RbScTe2 (P63/mmc), (0001) biaxial strain, ε = +0.8%
functional: EV93
calculated electronic band gap: 1.2 eV

WMoGa (I4mm)
functional: DFT (PBEsol)
K_0: 227 GPa

Cd3HgS2Se2 (R3m)
functional: PET-OMat-S (machine-learned potential)
K_0: 48 GPa

CsGaCdBr6 (P312), with the lattice vectors of CsScCdBr6
functional: DFT (r2SCAN)
min. optical phonon freq. at Γ (imag. as negative): 35.65 1/cm

Cd2HgZn3Te6 (P3m1)
functional: PET-OMat-S (machine-learned potential)
Voigt–Reuss–Hill shear modulus: 16.10 GPa
aggregate Young's modulus Y (VRH): 42.17 GPa
C11: 57.92 GPa
C12: 28.31 GPa
C13: 22.13 GPa
C33: 71.82 GPa

C15 ZrCo2 (Fd-3m), +1.6% axial strain along [001] at fixed cross-section
functional: DFT (PBEsol)
ρ × λ parallel to the c axis: 8.235 10⁻¹⁶ Ω m²
E(ε) − E(0): 3.319 meV atom⁻¹
uniaxial stress (+ tensile, − compressive): 4.839 GPa

L12 Ni3Pd
functional: WC
total magnetic moment per atom: 0.6 μB/atom
expt.: Ni0.75Pd0.25 (alloy, Fm-3m): saturation moment per atom 0.59 μB

In3GaPAs3 (R3m)
functional: DFT (PBEsol)
remark: without LO-TO splitting
maximum zone-center phonon frequency (no LO-TO splitting): 311 1/cm

SrMgZrPt2 (I-4m2)
functional: hybrid DFT (HSE06)
K_0: 87 GPa

AlGaZnO4 (R3m)
functional: hybrid DFT (HSE06)
calculated electronic band gap: 3.8 eV

TaVMoRh (F-43m)
functional: PET-OMat-S (machine-learned potential)
Voigt–Reuss–Hill shear modulus: 75.41 GPa
aggregate Young's modulus Y (VRH): 202.6 GPa
C11: 324.9 GPa
C12: 160.7 GPa
C44: 71.25 GPa
ν_H: 0.343

RbAuH2 (R-3m)
functional: DFT (PBEsol)
K_0: 11 GPa

Pt2CuAl (I4/mmm)
functional: DFT (r2SCAN)
density of states N(E) averaged over approximately E_F ± 0.2 eV: 0.229 states/eV per atom
average v_F: 10.08 10⁵ m/s
free-carrier plasma energy averaged over all directions: 6.947 eV
unscreened plasma energy in the basal plane: 6.001 eV
ħω_p,c: 8.530 eV
direction-averaged ρλ: 10.96 10⁻¹⁶ Ω m²

ZrNbCGa (P-3m1)
functional: DFT (LDA)
calculated electronic band gap: 0.0 eV

Al2B3N5 (Imm2), (001) biaxial strain, ε = -2%
functional: DFT (PBEsol)
calculated electronic band gap: 2.6 eV

NiAs-type palladium monotelluride, (0001) biaxial strain, ε = +1%
functional: PET-OMat-S (machine-learned potential)
min. optical phonon freq. at Γ (imag. as negative): 60.46 1/cm

MgCdPbZnSe4 (I-4), under uniaxial strain of +1% in the [110] direction
functional: DFT (PBEsol)
E(ε) − E(0): 0.100 meV atom⁻¹
uniaxial stress (+ tensile, − compressive): 0.113 GPa

Pd4InGaAl4 (C2/m), P = 3 GPa
functional: DFT (r2SCAN)
maximum first-shell bond length around aluminum: 3.115 Å
dilatation ΔV/V: -2.109 %

IrNi5 (Cmmm), -2.25% biaxial strain in the (010) plane
functional: DFT (PBEsol)
remark: without LO-TO splitting
maximum zone-center phonon frequency (no LO-TO splitting): 300 1/cm

bismuth trisulfide (C2/c)
functional: PET-OMat-S+D3(BJ) (machine-learned potential)
highest Γ-point phonon frequency of the simulation cell: 296.3 1/cm

CaScTaAu2 (I-4m2)
functional: PET-MAD-S 1.6 (machine-learned potential)
formation energy: -0.2 eV/atom

NbPt2 (P6/mmm), P = 12 GPa
functional: optB88-vdW
cell volume per atom: 16 Å³ per atom
expt.: NbPt2 (Immm) at ambient pressure: volume 15.60 Å³/atom (diffraction)

MoNbNi (Ima2)
functional: hybrid DFT (HSE06)
density of states N(E) averaged over approximately E_F ± 0.2 eV: 0.582 states/eV per atom

ordered Al0.75In0.25As (P-43m), P = 1.5 GPa
functional: MACE-MPA-0 (machine-learned potential)
cell volume per atom: 24 Å³ per atom

HfAu2Mg (P4/mmm)
functional: DFT (PBEsol)
K_0: 107 GPa

L12 PtCo3
functional: EAM (force field)
cell volume per atom: 12 Å³ per atom

aluminum orthoniobate (P2/c)
functional: DFT (r2SCAN)
remark: without LO-TO splitting
maximum zone-center phonon frequency (no LO-TO splitting): 847 1/cm

LaYAl2 (P4/mmm)
functional: hybrid DFT (HSE06)
K_0: 59 GPa

SrBa3S4 (R-3m)
functional: DFT (LDA)
hole eff. mass (directional harmonic avg.): 0.499 m0

NiAg3 (P4/mmm)
functional: DFT (PBEsol)
min. optical phonon freq. at Γ (imag. as negative): 95.11 1/cm
300 K lattice-scattering resistivity in the basal plane: 4.441 μΩ-cm
phonon-limited resistivity along the c axis at 300 K: 4.075 μΩ-cm
λ: 0.131
electron mean free path λ (300 K): 23.39 nm

Gd3ScO (Pm-3m), P = 1.5 GPa
functional: hybrid DFT (HSE06)
remark: not the ground state
calculated electronic band gap: 0.0 eV

Ba6HfO8 (Fm-3m)
functional: DFT (PBEsol)
min. optical phonon freq. at Γ (imag. as negative): 23.17 1/cm
average lattice thermal conductivity at 300 K: 1.707 W m⁻¹ K⁻¹
lattice thermal conductivity (κ_xx + κ_yy + κ_zz)/3 at 300 K with one isotope per element: 1.709 W m⁻¹ K⁻¹